DFT results

compound	space group	system	expt.	theory	remark	highest phonon wavenumber at q = 0 (without LO–TO splitting) [1/cm]
Nb₂C	P-3m1, No. 164	+0.8% (10-10) biaxial strain	-	r2SCAN meta-GGA	without LO-TO splitting	618
In₂Ga₃AlN₆	P3m1, No. 156	-	-	r2SCAN meta-GGA	without LO-TO splitting	803
Rb₂AuBi	Cmcm, No. 63	-	-	DFT (PBEsol)	without LO-TO splitting	151
HfTiMoCu	P4mm, No. 99	-	-	DFT (PBEsol)	without LO-TO splitting	280
Ca₃Ga₃Ge₂SbO₁₄	P321, No. 150	-	-	r2SCAN meta-GGA	without LO-TO splitting	832
HfGe	Pnma, No. 62	-	-	DFT (PBEsol)	without LO-TO splitting	248
PMCA Cu₂ZnSnS₄	-	-2.4% (001) biaxial strain	unstrained Cu2ZnSnS4 (I-4): highest zone-centre phonon 352 cm⁻¹ (single crystal, polarised Raman scattering)	PET-OMAD-S (machine-learned potential)	without LO-TO splitting	330
Ba2LaTaO6	R-3	+2.4% biaxial strain in the (10-10) plane, other dimensions held	-	MACE-MPA-0 (machine-learned potential)	without LO-TO splitting	701
TaWMoP₃	R3, No. 146	-	-	DFT (PBEsol)	without LO-TO splitting	410
HfZrTi₂P₂	I4mm, No. 107	-	-	PET-OMat-S (machine-learned potential)	without LO-TO splitting	373
layered hexagonal MgMoN₂	-	-	-	r2SCAN+D3(BJ)	without LO-TO splitting	804
ordered InAs₀.₈Sb₀.₂	I-4, No. 82	[001], [110] shear strain component = +1.2%	-	PET-OMat-S (machine-learned potential)	without LO-TO splitting	205
B5N2P2As	I-4m2	-1% uniaxial strain along [001]	-	DFT (PBEsol)	without LO-TO splitting	921
RbKCaH₄	I4mm, No. 107	-	-	DFT (PBEsol)	without LO-TO splitting	1217
fluorite-type FeSi₂	-	-	-	HSE06 hybrid DFT	without LO-TO splitting	327
Sr2Ga2O5	C2/m	-	-	DFT (PBEsol)	without LO-TO splitting	638
LaSc₂LuO₆	P3m1, No. 156	-	-	r2SCAN meta-GGA	without LO-TO splitting	654
Ag₃AsSe₄	P-43m, No. 215	-2.4% (111) biaxial strain	-	PET-OMAD-S (machine-learned potential)	without LO-TO splitting	236
BaAuZn₂	R-3m, No. 166	constrained to the BaPdZn₂ lattice	-	MACE-MPA-0 (machine-learned potential)	without LO-TO splitting	159
Pt₅AlSi	P4/mmm, No. 123	-	-	PET-OMat-S (machine-learned potential)	without LO-TO splitting	361
Ba₂PdGe	Amm2, No. 38	-	-	DFT (PBEsol)	without LO-TO splitting	203
δ-TaNO	-	-	TaNO (P21/c): highest zone-centre phonon 835 cm⁻¹ (powder, Raman at ambient conditions)	r2SCAN meta-GGA	without LO-TO splitting	797
LuTaO4	P2/c	-	-	r2SCAN meta-GGA	without LO-TO splitting	822
TiCu	Pmma, No. 51	-	-	MACE-MPA-0 (machine-learned potential)	without LO-TO splitting	233